At the PBE+D3(BJ) level, a sheet of Mg2ClBr3 in P2/m (1 layer) shows an E_vac − E_VBM of 7.31 eV.

According to HSE06@PBE, the (110) facet of 3C-CSi in F4̄3m, cubic (H-capped slab of thickness 7.7 Å) has an E_vac − E_VBM of 5.73 eV.

At the PET-MAD-S 1.6 (machine-learned potential) level, Hg2MgS2Se in I-4m2 shows an average volume per atom of 26.1 Å³ per atom.

At the PBE+D3 level, As₃Ga₄In₂N₃ in Cm, monoclinic shows a calculated electronic band gap of 0.00 eV.

At the DFT (PBE) level, ordered Ba₀.₅Ca₀.₅Al₄ in Cmmm, orthorhombic shows an electronic DOS in a window of about ±0.4 eV centered on the Fermi energy of 0.296 states/eV per atom.

At the DFT (PBEsol) level, the (010) facet of ordered Ga₀.₂₅Al₀.₇₅N in Cm, monoclinic (thickness t = 7.8 Å) shows an electron affinity χ of 3.30 eV.

According to PBEsol+D3(BJ), the (112̄0) facet of BaBrCuO₂Sr in R3m, rhombohedral (thickness t = 8.2 Å) (remark: doubtful: it includes the strain energy of another functional's geometry) has a surface energy per unit area of 0.78 J/m2.

At the LAK level, cadmium at the bismuth position (Cd_Bi) (site 2 of 2) in magnesium bismuth titanium sulfide MgBi₂TiS₆ in R3, rhombohedral (1 out of 6) shows a calculated max. energy gap near E_F of 1.212 eV and a calculated HOMO-LUMO gap of 0.000 eV.

According to DFT (PBE), the (110) facet of chalcopyrite MgP₂Si (thickness t = 12.2 Å) has an E_vac − E_VBM of 5.45 eV.

According to PBE+D3(BJ), a two-dimensional crystal of Bi₂InSbTe₆ in Cm, monoclinic (2 ML) (remark: doubtful) has an electron affinity χ of 4.46 eV.

According to DFT (PBEsol), the yttrium scandium nitride YSc₂N₃ in P3̄m1, trigonal has an enthalpy of formation of -1.98 eV atom⁻¹.

At the PET-OMAD-S (machine-learned potential) level, the (112̄0) facet of titanium tantalum silicide TiTaSi₂ in P6̄m2, hexagonal (thickness t = 4.4 Å) shows a surface energy per unit area of 1.98 J/m2.

At the PET-OMat-S (machine-learned potential) level, Ge7SnSi2 in Imm2 shows a polycrystalline P-wave velocity of 4.913 km s⁻¹, a polycrystalline shear wave velocity of 2.972 km s⁻¹ and a Debye temperature Θ_D from the average sound velocity of 337.9 K.

At the rev-vdW-DF2 level, the molybdenum tin sulfide MoSn₂S₆ in C2/m, monoclinic shows an avg. interlayer spacing of 5.636 Å.

At the r2SCAN meta-GGA level, boron at the carbon position (B_C) in niobium tungsten aluminum carbide NbWAlC in P6̄m2, hexagonal (1 out of 8) (remark: doubtful: it includes the strain energy of another functional's geometry) shows a substitution energy of -0.24 eV.

According to DFT-LDA, the (010) facet of intermetallic CaHfPt₂ in Amm2, orthorhombic (thickness t = 8.5 Å) has a surface energy per unit area of 1.54 J/m2.

At the r2SCAN meta-GGA level, the (112̄0) facet of ordered Ga₀.₅Al₀.₅P in R3m, rhombohedral (thickness t = 5.8 Å) (remark: doubtful: it includes the strain energy of another functional's geometry) shows a surface energy per unit area of 1.03 J/m2.

At the LAK level, the (100) facet of niobium vanadium oxide NbVO₅ in Pmn2₁, orthorhombic (thickness t = 3.7 Å) shows an E_vac − E_VBM of 7.43 eV.

At the MACE-MPA-0 (machine-learned potential) level, As₂B₆N₃P in P31m, trigonal shows a bulk modulus B_0 of 192 GPa.

According to optB88-vdW, 1T-HfSe2 in P-3m1 has a calculated electronic band gap of 0.60 eV. Experiment gives it a band gap of 1.22 eV (CdI2-type layered hexagonal, single crystal, 300 K, optical absorption).

According to DFT (PBEsol), a neutral copper antisite on the tellurium site (Cu_Te) in copper aluminum telluride CuAlTe₂ in P3̄m1, trigonal (supercell of 36 atoms) has an electronic DOS in a window of about ±0.4 eV centered on the Fermi energy of 0.249 states/eV per atom.

According to DFT (PBE), the (101) surface of CsMn2P2 in I4/mmm (11.1 Å film) has a surface energy per unit area of 0.76 J/m2.

According to DFT (PBE), the (110) facet of L21 Co₂GeZn (thickness t = 8.0 Å) has an electronic DOS in a window of about ±0.2 eV centered on the Fermi energy of 0.800 states/eV per atom.

At the rev-vdW-DF2 level, a sheet of CrPSe4 in C2/m (2 layers) shows a nearest-neighbor distance averaged over all atoms of 2.290 Å, a thickness between the outermost atoms of 10.19 Å and an avg. interlayer spacing of 6.346 Å.